| Crystal | Space group | Case | measured | Method | Remark | Result |
|---|---|---|---|---|---|---|
| In3Se4 | No. 12 | - | - | SCAN+rVV10 | doubtful: it includes the strain energy of another functional's geometry | formation energy -0.54 eV per atom |
| (100) Ta2NbGa2 surface | No. 127 | 3.4 Å slab | - | HSE | - | work function 4.53 eV |
| (110) Heusler ScPd2In surface | - | 6.9 Å slab | - | vdW-DF3-opt1 | doubtful: it includes the strain energy of another functional's geometry | surface energy 1.41 J/m² |
| (110) Sc5Co4Pd surface | No. 123 | 8.7 Å slab | - | GGA-PBEsol | - | surface energy 1.77 J/m² |
| (110) YZrZn2 surface | No. 123 | 7.2 Å slab | - | HISS | doubtful: it includes the strain energy of another functional's geometry | surface energy 1.44 J/m² |
| Ti2PSe2 | No. 166 | nanosheet, 2L | - | r2SCAN+D3(BJ) | - | cleavage energy 0.51 J/m² |
| HfZr3Se8 | No. 166 | - | - | HISS+SOC | - | calculated band gap 1.04 eV |
| AgGa4Al3 | No. 2 | neutral vacancy on the Al sublattice (10-fold site), 32-atom supercell, referenced to the pure elements | - | HSE | doubtful: it includes the strain energy of another functional's geometry | formation energy -0.03 eV |
| VW | Pm-3m | - | - | r²SCAN | - | density of states within about 0.4 eV of the Fermi level 0.879 states/eV per atom |
| (010) MgZn2SSe2 surface | No. 44 | 10.0 Å slab | - | HSE12 | - | electron affinity 3.28 eV |
| (110) Zr2Zn3 surface | No. 43 | 7.7 Å slab | - | v2-sregTM | - | density of states within about 0.2 eV of the Fermi level 0.954 states/eV per atom |
| Cs2WClBr5 | No. 107 | - | - | HSE | doubtful: it relaxed to a cell whose proportions differ from the given one's by over 8% | density of states within about 0.4 eV of the Fermi level 0.178 states/eV per atom |
| (100) Rh3Al surface | No. 139 | 7.6 Å slab | - | optB86b-vdW | - | work function 5.02 eV |
| SrPt4Ga2 | No. 136 | neutral vacancy on the Sr sublattice, 28-atom host supercell | - | r²SCAN | - | mean outward shift of the defect site's first shell of neighbours -0.076 Å; largest shift of a host atom 0.635 Å |
| Cu2ZrF8 | I422 | (101) surface, 9.4 Å film | - | r²SCAN | doubtful: two programs disagree under PBEsol | calculated band gap 1.56 eV |
| Sc9ZrAl2 | No. 123 | neutral antisite Al on the Sc sublattice (site 1 of 4), 24-atom supercell, referenced to the pure elements | - | r²SCAN | - | formation energy -0.79 eV |
| SrMnF6 | R-3m | (11-20) surface, 7.1 Å film | - | HSE | - | magnetic moment 0.38 μB per atom |
| scheelite zirconium orthogermanate | - | P substituting for Ge, on 1 of 10 sublattice sites | - | r²SCAN | - | calculated widest gap near the Fermi level 3.501 eV; calculated gap between filled and empty levels 0.355 eV |
| (11-20) Rb2K2BeAs2 surface | No. 166 | 11.4 Å slab | - | GGA-PBEsol | - | ionization energy 2.63 eV |
| caesium lead bromide | No. 63 | S substituting for Br (4-fold site), on 1 of 18 sublattice sites | - | HSE | doubtful: it includes the strain energy of another functional's geometry | substitution energy 2.86 eV |
| TiMoPd6 | Pmm2 | neutral Pd vacancy (site 3 of 4), 32-atom cell | - | rMS-RPBEl | - | density of states within about 0.4 eV of the Fermi level 0.663 states/eV per atom |
| Sr2Pd3AuGa4 | P-4m2 | Al substituting for Ga (site 1 of 3), 1 in 16 | - | GGA-PBEsol | - | density of states within about 0.4 eV of the Fermi level 0.513 states/eV per atom |
| TiPtSe4 | No. 12 | nanosheet, 1L nanosheet | - | SOGGA | - | ionization energy 5.23 eV |
| (110) La2IrPd surface | No. 225 | 10.1 Å slab | - | PET-OMAD-S (machine-learned potential) | - | surface energy 0.76 J/m² |
| (010) AgCuAl surface | No. 11 | 8.8 Å slab | - | optPBE-vdW | doubtful: it includes the strain energy of another functional's geometry | surface energy 0.92 J/m² |
| titanium(IV) telluride | No. 186 | nanosheet, 3L | - | r2SCAN+D3(BJ)-ATM+SOC | - | cleavage energy 0.34 J/m² |
| MgZn5S3Te3 | No. 156 | Se substituting for S (next to 4 Zn), on 1 of 9 sublattice sites | - | r²SCAN | - | lattice constant a 4.120 Å; lattice constant c 20.10 Å; mean distance from the doped site to its 4 nearest neighbours 2.520 Å; change in volume per atom 0.721 % |
| MgHf2C | No. 194 | - | - | HSE12 | - | density of states within about 0.4 eV of the Fermi level 0.417 states/eV per atom |
| SrLuCuSe3 | No. 63 | - | - | r²SCAN | - | calculated widest gap near the Fermi level 1.370 eV; calculated gap between filled and empty levels 1.370 eV |
| Hf2Ti3Ge4 | P21/c | (010) surface, 6.8 Å film | - | HISS | - | density of states within about 0.2 eV of the Fermi level 0.511 states/eV per atom |
| lutetium vanadate | No. 15 | - | LuVO4 (I41/amd): band gap 3.87 eV (luminescence excitation spectra) | vdW-DF-cx | - | calculated widest gap near the Fermi level 2.721 eV; calculated gap between filled and empty levels 2.721 eV |
| BaAu4As2 | - | (100) film, about 12 Å thick (on the ordered crystal's own axes) | - | rev-vdW-DF2 | - | work function 3.94 eV |